Within AM05, monoclinic Cu2HgSiSeTe3 [Cm] is found to have a cell volume per atom of 27 Å3/atom.
Within rev-vdW-DF2, rhombohedral Si2Cl [R-3m] is found to have a cell volume per atom of 23 Å3/atom.
tetragonal cobalt diantimonide [I4/mcm] was studied in r2SCAN+rVV10, where its cell volume per atom equals 19 Å3/atom.
orthorhombic Nb-Mo compound Nb3Mo5 [Cmmm] was studied in DFT-LDA, where its cell volume per atom equals 16 Å3/atom.
tetragonal Ga3Al2Sb5 (gallium aluminum antimonide) [I-4m2] was studied in PET-OMat-S (machine-learned potential), where its cell volume per atom equals 30 Å3/atom.
trigonal InGaAlP3 (indium gallium aluminum phosphide) [P3m1] was studied in SCAN+rVV10, where its cell volume per atom equals 22 Å3/atom.
Within DFT (PBEsol), cubic Rb2NaBaF6 (rubidium sodium barium fluoride) [Fm-3m] is found to have a cell volume per atom of 20 Å3/atom.
chalcopyrite silver indium ditelluride (-2.4% biaxial strain in the (100) plane) was studied in DFT (PBEsol), where its cell volume per atom equals 32 Å3/atom. In experiments on unstrained AgInTe2 (I-42d), the volume is 33.02 Å³/atom (diffraction).
monoclinic GaAlO3 (gallium aluminum oxide) [Cm] was studied in PET-OMAD-S (machine-learned potential), where its cell volume per atom equals 13 Å3/atom.
Within OFR2, Sr2HfSe4 [I4/mmm] is found to have a cell volume per atom of 29 Å3/atom.
monoclinic CsAuICl [Cm] was studied in WC, where its cell volume per atom equals 56 Å3/atom.
Within HSE06 hybrid DFT, Zr2Zn3In [Pmm2] is found to have a cell volume per atom of 18 Å3/atom.